Simulation summary

| Crystal | Symmetry | System | Functional | Remark | Result | expt. |
|---|---|---|---|---|---|---|
| RhSb3S8 | R-3m | sheet, 2 layers | LDA | - | computed energy gap 0.00 eV | - |
| TaW2MoP4 | P3m1 | Sb substituting for P (next to 3 Mo and 3 W), 1 in 16 | WC | - | density of states within about 0.4 eV of the Fermi energy 0.427 states/eV per atom | - |
| NiSeO3 | Pnma | - | r²SCAN+rVV10 | not the ground state | largest local spin magnetic moment μ_spin 1.701 μ_B | ordered moment = 2.11 μB (for Ni, 2.3 K, neutron powder diffraction) |
| AlPSSe3 | P1 | Sb_S center, site fraction 1/8 | r2SCAN | - | total magnetic moment per cell 1 μ_B; largest local spin magnetic moment μ_spin 0.311 μ_B | - |
| Zr3TiTa2Ge4 | Amm2 | - | MS2 | - | density of states within about 0.4 eV of the Fermi energy 0.496 states/eV per atom | - |
| Hf5Ga2C3 | C2/m | - | optPBE-vdW | - | density of states within about 0.4 eV of the Fermi energy 0.278 states/eV per atom | - |
| tetradymite-type Sb2SeTe2 | R-3m | Fe_Sb center, site fraction 1/14 | r²SCAN+rVV10 | - | substitution energy 0.46 eV | - |
| V2Rh9Al | P4/mmm | In_Al center, site fraction 1/4 | r2SCAN | - | length of lattice vector a 3.790 Å; c-axis length 11.40 Å; mean dopant-site bond length (CN = 12) 2.765 Å; lattice volume change on a per-atom basis 0.899 % | - |
| AlB2-type ScB2 | P6/mmm | Sr substituting for Sc, 25% Sr | r²SCAN+SOC | - | density of states within about 0.4 eV of the Fermi energy 0.305 states/eV per atom | - |
| SrCuMnSe3 | Cmcm | - | MACE-MPA-0 (machine-learned potential) | - | G_VRH 17.99 GPa; VRH Young's modulus 47.83 GPa; Poisson's ratio (Hill) 0.330; polycrystalline longitudinal sound velocity 3.570 km/s; S-wave velocity of the polycrystalline material 1.799 km/s; Debye temperature from elastic constants 214.1 K | - |
| Ti4NbN4 | I4/m | neutral Nb vacancy, 36-atom cell, from the pure elements | PET-OMat-S (machine-learned potential) | - | E_form 1.56 eV | - |
| InGaSTe | R3m | freestanding sheet, 1-layer | rVV10 | - | computed energy gap 1.28 eV | - |
| CaMgS2 | Cmcm | (001) surface, 16.4 Å thick film | r2SCAN | - | surface energy 0.35 J/m2 | - |
| KNO2 | P21/c | (010) surface, 9.5 Å film | HSEsol | - | computed energy gap 4.23 eV | - |
| AuInSn | F-43m | (110) surface, 7.0 Å thick film | PET-OMat-S (machine-learned potential) | - | surface energy 0.42 J/m2 | - |
| FeCo7Ni2 | P-1 | Mn_Co center (next to 9 Co, 1 Fe and 2 Ni), site fraction 1/21 | PBEsol | - | substitution energy 0.35 eV | - |
| SrCaY4O8 | F-43m | - | HSE06 | - | G_VRH 47.20 GPa; VRH Young's modulus 125.0 GPa; mixing enthalpy with respect to Fd-3m SrY2O4 and Fd-3m CaY2O4 2.281 meV/atom; Poisson's ratio (Hill) 0.324; polycrystalline longitudinal sound velocity 6.364 km/s; S-wave velocity of the polycrystalline material 3.246 km/s | - |
| CsAgS3 | C2/c | - | TASK | doubtful | reciprocal of the direction-averaged inverse hole effective mass 3.594 mₑ | - |
| YScN2 | P2/m | O_N center (site 2 of 4), site fraction 1/12 | HSE06 | - | computed max. energy gap near E_F 0.978 eV; computed occupied-unoccupied gap 0.000 eV | - |
| Sc5CoAg4 | P4/mmm | (110) surface, 6.9 Å thick film | LDA | - | computed energy gap 0.00 eV | - |
| Ag3Te | P6_3/mmc | (0001) surface, 7.1 Å thick film | r2SCAN | - | surface energy 0.60 J/m2 | - |
| Co2Cu2Al | R-3m | (10-11) surface, 4.4 Å thick film | HSEsol | doubtful | electron work function 4.21 eV | - |
| BaIrAlO6 | P312 | (11-20) surface, 7.6 Å thick film | TM | doubtful: it includes the strain energy of another functional's geometry | surface energy 0.85 J/m2 | - |
| Fe2Co3 | I4/mmm | Ir_Co center (8-fold site), site fraction 1/15 | PBEsol | - | density of states within about 0.4 eV of the Fermi energy 0.883 states/eV per atom; degree of spin polarisation around E_F -55.01 %; total magnetic moment per cell 51.51 μ_B; largest local spin magnetic moment μ_spin 2.740 μ_B | - |
| UPTe | I4/mmm | As_P center, site fraction 1/10 | PBEsol | - | density of states within about 0.4 eV of the Fermi energy 2.021 states/eV per atom; degree of spin polarisation around E_F 64.29 %; total magnetic moment per cell 15.28 μ_B; largest local spin magnetic moment μ_spin 1.399 μ_B | - |
| YRuZn2 | I4/mmm | neutral Zn vacancy, 32-atom cell | HSE06 | - | density of states within about 0.4 eV of the Fermi energy 0.297 states/eV per atom | - |
| BaSrZnWO6 | F-43m | neutral Zn_Sr center, 40-atom simulation cell | CAM-B3LYP | doubtful: the cell's symmetry or starting geometry may have kept it from a lower structure | computed max. energy gap near E_F 5.426 eV; computed occupied-unoccupied gap 5.426 eV | undoped BaSrZnWO6 (Fm-3m): band gap = 3.5 eV (powder, 295 K, diffuse reflectance) |
| Co3PtNi2 | C2/m | (100) surface, 11.4 Å film | HSE12s | - | computed energy gap 0.00 eV | - |
| CaMnF6 | Fm-3m | (001) surface, 12.1 Å thick film | PBEsol+U | - | magnetization M 0.38 μB/atom | - |
| ordered Sr2.5Ca0.5Zn2 | P4/mmm | (110) surface, 8.2 Å thick film | r²SCAN+D3(BJ)-ATM | - | electron work function 2.73 eV | - |
| Sc2S2BrI | Pmm2 | freestanding sheet, 1-layer | r²SCAN+rVV10 | doubtful | EA 4.26 eV | - |
| VTe4 | P4/mcc | (100) surface, 12.7 Å thick film | LDA | - | computed energy gap 0.00 eV | - |